Task: estimate the B3PW91 result for Zn3SeTe2 (P3m1).
Answer: theoretical band gap Eg 1.67 eV

Q: What does DFT (LDA) give for zinc-blende AlP (#216) ([110], [001] shear strain component = +2.25%)?
A: The strain energy is 1.953 meV atom⁻¹ and the shear stress τ is 1.385 GPa.

Task: estimate the PBE+U result for Sc2BiFeO6 (Cm) (+2% biaxial strain in the (001) plane, other dimensions held).
Answer: net spin moment 0.50 Bohr magnetons per atom

Q: What does DFT (LDA) give for β-MnO₂ (remark: not the ground state)?
A: The highest spin magnetic moment among all atomic sites is 1.626 Bohr magnetons.
Measurements on it find an ordered moment of 2.34 μB (rutile, for Mn, neutron scattering).

Q: What does PET-OMAD-S (machine-learned potential) give for Sn₂GeSi₇ (#160) (+3% (0001) biaxial strain, out-of-plane dimension fixed)?
A: The strain energy is 20.59 meV atom⁻¹ and the average in-plane stress (tensile positive) is 4.481 GPa.

Q: What does DFT-PBEsol give for SiO2 (Fd-3m) (-1% biaxial strain in the (111) plane)?
A: The cell length a is 7.399 angstrom, the ρ is 1.971 g/cc, the average nearest-neighbor distance is 1.601 angstrom, the shortest Si–neighbor distance in the first coordination shell is 1.600 angstrom, the longest center-to-vertex distance in the Si coordination polyhedron is 1.608 angstrom and the strain component in the direction normal to (111) is 0.759 %.
In the lab, unstrained SiO2 (high-temperature cristobalite (cubic), Fd-3m) shows a density of 2.22 g/cm³ (high-temperature form). In the lab, unstrained SiO2 (β-cristobalite, Fd-3m) shows a = 7.09 Å (high-temperature phase).

Q: What does DFT-PBEsol give for a two-dimensional (2D) nanosheet of MnFeTe₂ (uniaxial ΔL/L0 = -2% along the in-plane direction orthogonal to a shortest lattice vector)?
A: The net spin moment is 0.95 Bohr magnetons per atom.

Q: What does DFT-r2SCAN give for TaMo₂N₃ (#164) (at p = 6 GPa)?
A: The density of states within about 0.2 eV of the Fermi energy is 0.539 states/eV per atom.